Crystal, Space group, Case, Theory, Remark, Result, experimental value
CdNiSi2O6, C2/c, -, PBE, -, Cd-site bond length averaged over the 8 nearest neighbours 2.559 Å, -
HfSi3O8, C2/m, -, PBE0, -, calculated energy band gap 6.07 eV, -
TiNbN2, P4/mmm, -, PBEsol, -, N(E) within ~0.2 eV of EF 0.430 states/eV per atom; average electron speed at the Fermi level 8.424 10⁵ m/s, -
MgCu2SnTe4, I-4, -, PET-OMat-S (machine-learned potential), -, GH 16.68 GPa; modulus of elasticity (Hill average) 44.18 GPa; C11 55.94 GPa; C12 34.99 GPa; C13 35.00 GPa; C33 55.08 GPa, -
3C-carborundum, F-43m, -, PBE, -, Hill-averaged Poisson ratio 0.160; estimated Vickers hardness (empirical correlation) 28.23 GPa; longitudinal wave velocity of the polycrystalline aggregate 12.07 km s⁻¹; isotropic aggregate VS 7.678 km s⁻¹; Debye characteristic temperature from elastic data 1148 K, "Poisson's ratio 0.2 (chemical vapour deposited), Knoop hardness 2540 kgf/mm², or 24.91 GPa (beta, CVD, 500 g load), longitudinal speed of sound 11.2 km/s (cubic), Debye temperature 1200 K (3C, quoted as acoustic-phonon Debye temperature, approximate); SiC (phase not stated): transverse speed of sound 7750 m/s (ceramic, ultrasonic pulse-echo)"
bismuth(III) telluride, R-3m, -, GW (G₀W₀@PBE), -, calculated smallest direct gap 0.480 eV, smallest direct gap 0.18 eV
MgMnTe2, P3m1, -, PBEsol, -, max. atomic spin moment ms 4.300 Bohr magnetons, -
MgGaAlSe4, I-4, -, PBEsol, -, direction-averaged hole mass mh (harmonic mean) 0.644 m₀, -
ScBiFe2O6, R3, -1.5% biaxial strain in the (0001) plane, LDA, -, N(E) within ~0.2 eV of EF 0.548 states/eV per atom; spin polarization around the Fermi energy -73.50 %; max. atomic spin moment ms 3.326 Bohr magnetons; strain energy 4.861 meV per atom; mean biaxial stress (tension positive) -4.764 GPa, -
In2PN, P-4m2, -, PBE, -, volumetric mass density 5.471 g cm⁻³; mean nearest-neighbour (NN) spacing 2.326 Å; a 3.895 Å; lattice parameter c 5.494 Å; In-site bond length averaged over the 4 nearest neighbours 2.390 Å, -
MnPd, P-6m2, -, SevenNet-l3i5 (machine-learned potential), not the ground state, energy per atom referenced to the CsCl-type structure 256.8 meV per atom, -
Ti5Co11, P4mm, -, PET-OMat-S (machine-learned potential), -, GH 67.07 GPa; modulus of elasticity (Hill average) 177.3 GPa; C11 211.9 GPa; C12 129.5 GPa; C13 149.4 GPa; C33 217.9 GPa, -
gray selenium (Se), -, -1.5% axial strain in the [1-100] direction, PET-OMAD-S+D3(BJ) (machine-learned potential), -, min. optical phonon freq. at Γ (imag. as negative) 143.6 cm⁻¹, -
ordered CoGe0.5Si0.5, P21, -, PBEsol, -, V/N 11.2 Å3/atom, -
hcp rhenium, -, -, LDA, -, V/N 14.2 Å3/atom, volume 14.71 Å³/atom (diffraction)
AlB3N4, Imm2, external pressure of 0.5 GPa, PBE+D3(BJ), -, a 2.636 Å; length of lattice vector b 13.04 Å; lattice parameter c 4.703 Å; volumetric mass density 2.371 g cm⁻³; mean nearest-neighbour (NN) spacing 1.499 Å; distance from nitrogen to the closest atom in its first coordination shell 1.366 Å, -
fluorite zirconium oxide, -, external pressure of 16 GPa, r²SCAN, -, min. optical phonon freq. at Γ (imag. as negative) 303.3 cm⁻¹, -
La2FeAlO6, P4/mmm, -, PET-OMat-S (machine-learned potential), -, V/N 11.3 Å3/atom, -
ScBN2, P4/mmm, -, PBEsol, -, ΔHf -0.06 eV atom⁻¹, -
YSc2In3N6, P4mm, P4mm order with 0% unlike pairs, HSE06, -, calculated energy band gap 1.62 eV, -
PbGe3, P-4m2, -, PBEsol, -, C33 76.79 GPa; C44 33.58 GPa; Hill-averaged Poisson ratio 0.280; longitudinal wave velocity of the polycrystalline aggregate 3.636 km s⁻¹; isotropic aggregate VS 2.011 km s⁻¹; Debye characteristic temperature from elastic data 222.2 K, -
Sr2Mn2ZnSn3, I4mm, -, PBEsol, -, ΔHf -0.04 eV atom⁻¹, -
Pb2Si3CGe4, R3m, -, PET-MAD-S 1.6 (machine-learned potential), -, V/N 22.8 Å3/atom, -
niobium monophosphide, I41md, "biaxial ε∥ = +0.5%, (001) plane", PBEsol, without LO-TO splitting, maximum zone-center phonon frequency (no LO-TO splitting) 390 cm⁻¹, "unstrained NbP (non-centrosymmetric body-centred tetragonal (NbAs type), I41md): highest zone-centre phonon 389.2 cm⁻¹ (single crystal, 300 K, polarized micro-Raman)"
LaLuSc2O6, P-3m1, "biaxial ε∥ = +0.5%, (0001) plane", HSE06, -, calculated smallest direct gap 4.836 eV, -
cuprous selenide, Pn-3m, -, GW (G₀W₀@PBE), -, calculated energy band gap 2.06 eV, "Cu2Se (cubic, Fm-3m): band gap 1.4 eV (indirect)"
AgBi2S3Br, P21/m, +1.2% uniaxial strain along [100], PBEsol, -, electron effective mass 0.28 m₀, -
KOs2S6, Fd-3m, at 8 GPa, PBE, -, V/N 20.8 Å3/atom, -
B2 caesium chloride, -, -, revPBE+D3, -, V/N 38.7 Å3/atom, volume 35.04 Å³/atom (diffraction)
ordered AlSe0.75S0.25, P3m1, "biaxial ε∥ = -3%, (0001) plane", HSE06@PBE, -, calculated energy band gap 2.16 eV, -
ordered Zn0.75Hg0.25Te, R3m, -, rev-vdW-DF2, -, ΔHf -0.32 eV atom⁻¹, -
Nb2SiAs, P63/mmc, -, PBEsol, -, V/N 17.1 Å3/atom, -